Simulation summary

| formula | symmetry | measured | functional | room-temperature resistivity [micro-ohm cm] |
|---|---|---|---|---|
| Sc3As2Te | #139 | - | PBEsol + spin-orbit coupling | 21.0 |
| Ti3CAs | #63 | - | r²SCAN | 34.0 |
| HoNiAl | #189 | - | r²SCAN | 40.0 |
| HfCu2P2 | #164 | - | r²SCAN | 25.0 |
| Y2PdPt3Al2 | P3m1 | - | r²SCAN | 19.0 |
| antiperovskite Co3InN | - | - | GGA-PBEsol | 29.0 |
| NaBa2O | #67 | - | r²SCAN | 26.0 |
| BaAuGa | #198 | - | r²SCAN | 59.0 |
| Cu3Si | #44 | Cu3Si (phase not stated): resistivity 53 μΩ cm (film, 293 K) | r²SCAN | 6.4 |
| Fe2AlB2 MAB phase | - | resistivity 230 μΩ cm (polycrystal, 295 K) | GGA-PBEsol | 32.0 |
| YNi2Ge2 | #139 | - | r²SCAN | 22.0 |
| EuPdTl2 | Cmcm | - | GGA-PBEsol | 26.0 |
| Mg3Pt2Au | #123 | - | PBEsol + spin-orbit coupling | 5.7 |
| BaIr2B2 | #139 | - | PBEsol + spin-orbit coupling | 25.0 |
| HfNiCuSi2 | #119 | - | PBEsol + spin-orbit coupling | 12.0 |
| TmPt2Sn | #194 | - | r²SCAN | 17.0 |
| PtSi2 | #58 | - | PBEsol + spin-orbit coupling | 27.0 |
| C14 TiZn2 | #194 | - | GGA-PBEsol | 45.0 |
| Rh5Zn4Ga | #123 | - | r²SCAN | 4.8 |
| TiPt5Ga | #123 | - | PBEsol + spin-orbit coupling | 16.0 |
| MnNi5 | #65 | - | GGA-PBEsol | 6.2 |
| MgNiGa2 | Cmcm | - | r²SCAN | 11.0 |
| WCo3 | #187 | - | GGA-PBEsol | 31.0 |
| Sc3AgGa5 | P-62m | - | r²SCAN | 68.0 |